- Pd7Ta in No. 139, (110) in-plane biaxial strain of +3%, no out-of-plane cell relaxation: TM density of states within about 0.2 eV of the Fermi level 0.476 states/eV per atom
- TiZrHf2O8 in No. 12, +0.5% (001) biaxial strain: evGW0@r2SCAN theoretical smallest direct gap 4.772 eV
- D019 InNi3, under an applied pressure of 12 GPa: DFT-r2SCAN theoretical band gap 0.0 eV; vs measured: InNi3 (P63/mmc) at ambient pressure: band gap 0 eV (a metal, no gap)
- Zn5RuSc in No. 123: PBEsol+DMFT largest lasting moment of a d shell in the paramagnet 0.109 μB, largest instantaneous moment of a d shell 1.302 μB, mass enhancement of the quasiparticles 1.058
- LiSeAsS in No. 8, (100) in-plane biaxial strain of +1%, no out-of-plane cell relaxation: DFT-HSE06 mean distance to the nearest neighbour 2.364 Å, shortest distance from S to its first shell of neighbours 2.177 Å, longest distance from S to its first shell of neighbours 2.177 Å
- Cd2Au3PdCa2 in No. 156: DFT-PBEsol density of states within about 0.2 eV of the Fermi level 0.379 states/eV per atom, shear modulus (Hill average) 24.70 GPa, Young's modulus (Hill average) 67.29 GPa, elastic constant C11 120.5 GPa, elastic constant C12 81.24 GPa, elastic constant C13 54.32 GPa
- NiZr2Si in No. 38: PBEsol+DMFT largest lasting moment of a d shell in the paramagnet 0.078 μB, largest instantaneous moment of a d shell 1.048 μB, mass enhancement of the quasiparticles 1.079
- RhCsRb2F6 in No. 225: DFT-HSE06 density 4.092 g/cm³, mean distance to the nearest neighbour 2.331 Å, lattice constant a 9.455 Å, mean distance from the Cs site to its 6 nearest neighbours 2.752 Å
- CoKSe2 in No. 15: DFT-PBEsol (remark: not the ground state) energy of formation -0.6 eV/atom
- VO2(R), strained +0.75% in shear between [110] and [001]: vdW-DF net moment 0.3 μB/atom
- PbSiP2 in No. 122: DFT-HSE06 volume 22 Å³/atom
- TlGaMn4 in No. 65: DFT-PBEsol volume 13 Å³/atom
- RbSmO2 in R-3m, -0.75% uniaxial strain along [0001]: DFT-r2SCAN net moment 1.2 μB/atom
- InNiPtMg in No. 216: vdW-DF3-opt2 theoretical band gap 0.0 eV
- AgPdLa2O6 in No. 148: DFT-r2SCAN density of states within about 0.2 eV of the Fermi level 0.597 states/eV per atom
- inverse Heusler Fe2CoSi in F-43m, +3% biaxial strain in the (001) plane: PBEsol+DMFT largest lasting moment of a d shell in the paramagnet 2.393 μB, largest instantaneous moment of a d shell 2.643 μB
- Pt4Ru5 in No. 139, +3% uniaxial deformation along [110]: DFT-r2SCAN volume 14 Å³/atom
- Hf2TiRu in P4/mmm, -1.5% biaxial strain in the (001) plane: rVV10 density of states within about 0.2 eV of the Fermi level 1.210 states/eV per atom, mean Fermi velocity 2.975 10⁵ m/s
- Sn2HfF8 in C2/m: evGW0@r2SCAN theoretical smallest direct gap 6.841 eV
- Ir3Co in No. 221: HSE03 theoretical band gap 0.0 eV
- Mo5AlTi in No. 42: DFT-HSE06 density of states within about 0.2 eV of the Fermi level 0.528 states/eV per atom
- CH3N3O2S in No. 2: DFT (LDA) theoretical band gap 4.2 eV
- Ni7PtCoPd3 in No. 25: DFT-r2SCAN net moment 0.7 μB/atom
- NiIr2Cu3 in Pmmm: DFT-r2SCAN energy of formation 0.1 eV/atom